{"compound": "Al3 As5 Ga3 P1", "space_group": "P3m1", "system": "Sn dopant on an As site (site 5 of 5), 20% Sn doping", "method": "DFT-PBEsol", "remark": "doubtful", "net spin magnetic moment per cell [μ_B]": 0.279, "maximum spin magnetic moment on a single atom [μ_B]": 0.157}
{"compound": "NiCu", "space_group": "C2/m", "system": "(110) surface, 4.7 Å film", "method": "WC", "theoretical E_gap [eV]": 0.00}
{"compound": "Ge1 Si2(0 0 1) surface", "space_group": "C2/c", "system": "H-terminated 9.7 Å slab", "method": "BLYP", "remark": "doubtful: it includes the strain energy of another functional's geometry", "surface formation energy with respect to the bulk and H₂ molecules [J/m2]": 0.052}
{"compound": "beta-cristobalite silica(1 1 0) surface", "space_group": "I-42d", "system": "thickness t = 7.1 Å", "method": "PBE0@PBE", "theoretical minimum direct energy gap [eV]": 6.418, "measured": "bulk SiO2 (P42/mnm): optical gap 8.75 eV (single crystal, 290 K, optical absorption threshold)"}
{"compound": "C1 Hf2 O1", "space_group": "R-3m", "method": "DFT (LDA)", "density of states N(E) averaged over approximately EF ± 0.4 eV [states/eV per atom]": 0.267}
{"compound": "InAl₂Sb₃ (indium aluminum antimonide)", "space_group": "P3m1", "system": "(11-20) facet, thickness t = 6.6 Å", "method": "DFT (LDA)", "surface energy σ [J/m2]": 0.65}
{"compound": "SnZrF₆ (tin zirconium fluoride)", "space_group": "P2/c", "method": "rev-vdW-DF2", "unit-cell parameter a [Å]": 6.616, "b-axis lattice constant [Å]": 5.182, "lattice parameter c [Å]": 7.438, "crystal density [g/cm^3]": 4.890, "average nearest-neighbor distance [Å]": 2.103, "lattice angle β of the conventional cell [degrees]": 120.4, "measured": "a = 6.612, b = 5.25 Å (295 K, X-ray diffraction, on the paper's own axes); SnZrF6 (phase not stated): density 4.21 g/cm³ (298 K)"}
{"compound": "S1 Se1 Zn2(11-20) surface", "space_group": "R3m", "system": "thickness t = 3.9 Å", "method": "r2SCAN+rVV10", "conduction band minimum below the vacuum level [eV]": 3.07}
{"compound": "bcc indium(1 1 1) surface", "system": "thickness t = 9.7 Å", "method": "DFT-PBE", "remark": "doubtful: it includes the strain energy of another functional's geometry", "surface energy σ [J/m2]": 0.31, "measured": "In (I4/mmm): mean surface energy 0.63 J/m² (generally measured just below the melting point)"}
{"compound": "VPtSi (vanadium platinum silicide)", "space_group": "F-43m", "system": "(1 1 0) facet, thickness t = 4.1 Å", "method": "DFT (LDA)", "WF [eV]": 4.55}
{"compound": "beta-tin telluride(0 0 1) surface", "system": "thickness t = 9.4 Å", "method": "HSEsol", "ionization potential (IP) [eV]": 4.32}
{"compound": "zinc-blende InSb", "space_group": "F-43m", "method": "DFT (LDA)", "remark": "doubtful: it includes the strain energy of another functional's geometry", "ΔEf [eV per atom]": -0.09, "measured": "formation enthalpy -30.5 kJ/mol"}
{"compound": "gallium nitride (GaN)", "system": "(10-10) facet, thickness t = 13.8 Å", "method": "Tersoff (force field)", "surface energy σ [J/m2]": 1.83}
{"compound": "monoclinic KO3Cl", "space_group": "P21/m", "method": "HSE06@PBE", "theoretical maximum gap around the Fermi energy [eV]": 7.276, "theoretical electronic gap between occupied and empty levels [eV]": 7.276, "measured": "band gap 8.0 eV (reflection and photoemission yield spectra)"}
{"compound": "silver (Ag)", "method": "DFT-PBEsol", "unit-cell parameter a [Å]": 4.055, "crystal density [g/cm^3]": 10.75, "average nearest-neighbor distance [Å]": 2.867, "average distance d_avg from Ag to the 12 nearest atoms [Å]": 2.867, "measured": "a = 4.09 Å (fcc, 300 K, derived from recommended density), density 10470 kg/m³ (298 K)"}
{"compound": "Co3Pd2", "space_group": "I4/mmm", "system": "(110) surface, 5.5 Å film", "method": "DFT-PBEsol", "total magnetic moment per atom [μB per atom]": 1.27}
{"compound": "Mo3 Se1 Te7 W1", "space_group": "P3m1", "system": "neutral W-on-Te antisite (site 5 of 7), supercell size: 36 atoms", "method": "DFT-HSE06", "remark": "doubtful", "net spin magnetic moment per cell [μ_B]": 0.499, "maximum spin magnetic moment on a single atom [μ_B]": 0.134}
{"compound": "As1 Ga2 Sb1", "space_group": "R3m", "system": "Te dopant on a Sb site (site 2 of 2), substituted fraction x = 1/8", "method": "PBE+D3(BJ)", "remark": "doubtful: it includes the strain energy of another functional's geometry", "substitutional energy [eV]": 0.17}
{"compound": "InGaSe₂ (indium gallium selenide)", "system": "atomically thin sheet", "method": "PET-OMat-S (machine-learned potential)", "ΔEf [eV per atom]": -0.51}
{"compound": "intermetallic YRh₂", "space_group": "Fd-3m", "system": "neutral Rh vacancy, supercell size: 24 atoms", "method": "DFT-PBE", "density of states N(E) averaged over approximately EF ± 0.4 eV [states/eV per atom]": 0.738}
{"compound": "intermetallic TiAu₄", "space_group": "C2/m", "system": "Cu dopant on an Au site, substituted fraction x = 1/24", "method": "DFT-PBEsol", "unit-cell parameter a [Å]": 9.088, "b-axis lattice constant [Å]": 3.950, "lattice parameter c [Å]": 6.442, "mean dopant-site bond length (CN = 12) [Å]": 2.813, "relative change in mean atomic volume [%]": -0.951}
{"compound": "Ge1 In1 O7 Si1 Y1", "space_group": "P1", "method": "MACE-MPA-0 (machine-learned potential)", "Voigt–Reuss–Hill shear modulus [GPa]": 50.97, "E_Hill [GPa]": 134.8, "largest normal-mode wavenumber at the simulation cell's Brillouin-zone center [cm^-1]": 938.0, "ΔH_mix relative to YInSi₂O₇ (C2) and YInGe₂O₇ (C2) [meV atom⁻¹]": 5.153}
{"compound": "zirconium titanate (ZrTiO₄)", "space_group": "P2/c", "system": "(0 0 1) facet, thickness t = 7.7 Å", "method": "DFT (LDA)", "conduction band minimum below the vacuum level [eV]": 4.18}
{"compound": "rock-salt indium nitride(1 1 0) surface", "space_group": "Fm-3m", "system": "thickness t = 8.2 Å", "method": "DFT-PBEsol", "surface energy σ [J/m2]": 1.71}
{"compound": "Au₂SnS₃ (gold tin sulfide)", "space_group": "Cc", "system": "neutral S vacancy (site 1 of 3), 36-atom cell, μi = μi(pure element)", "method": "PET-OMat-S (machine-learned potential)", "energy of formation [eV]": 1.04}
{"compound": "Na₆AuCuO₄ (sodium gold copper oxide)", "space_group": "Cmmm", "system": "neutral Na vacancy (site 2 of 4), supercell size: 48 atoms", "method": "DFT-r2SCAN", "net spin magnetic moment per cell [μ_B]": 1, "maximum spin magnetic moment on a single atom [μ_B]": 0.153}
{"compound": "zinc-blende GaP", "space_group": "F-43m", "system": "(110) surface, 13.6 Å film", "method": "DFT-r2SCAN", "conduction band minimum below the vacuum level [eV]": 4.31, "measured": "electron affinity 3.74 eV ((110) face, photoemission ionisation energy less the band gap)"}
{"compound": "platinum disulfide (PtS₂)", "space_group": "Pnnm", "system": "(0 0 1) facet, thickness t = 3.7 Å", "method": "revPBE", "surface energy σ [J/m2]": -0.06}
{"compound": "TaMoSe₄ (tantalum molybdenum selenide)", "space_group": "P-6m2", "system": "neutral Mo vacancy, supercell size: 24 atoms", "method": "PBE+D3(BJ)", "average displacement of first-nearest-neighbor atoms away from the defect site [Å]": -0.020, "largest displacement of a host atom [Å]": 0.031}
{"compound": "Pb3 S1 Se2(0 1 0) surface", "space_group": "Immm", "system": "thickness t = 9.1 Å", "method": "DFT-PBEsol", "conduction band minimum below the vacuum level [eV]": 3.72}
{"compound": "PtPdSi2", "space_group": "Pmc21", "system": "(010) surface, 6.0 Å film", "method": "r2SCAN+SOC", "surface energy σ [J/m2]": 2.06}
{"compound": "L12 Fe₃Ni(1 1 1) surface", "space_group": "Pm-3m", "system": "thickness t = 6.0 Å", "method": "DFT-PBE", "total magnetic moment per atom [μB per atom]": 2.16}